DFT results

Compound & Symmetry & System & experiment & Theory & Result \\
\hline
(10-10)-oriented KYTe$_{2}$ surface & #166 & 7.7 Å thick film & - & DFT-LDA & ionization energy 4.7 eV \\
Ag2PdO2 & C2/m & neutral Ag vacancy, 35-atom cell, from the pure elements & - & DFT (PBEsol) & E$_{f}$ 0.7 eV \\
AsP & #166 & - & AsP (alloy, Cmce): band gap 0.23 eV (FTIR absorption) & HSE06+D3(BJ) & calculated VBM–CBM gap 0.0 eV \\
(110)-oriented ScZrRuGa surface & #99 & 6.9 Å thick film & - & rev-vdW-DF2 & work function 4.3 eV \\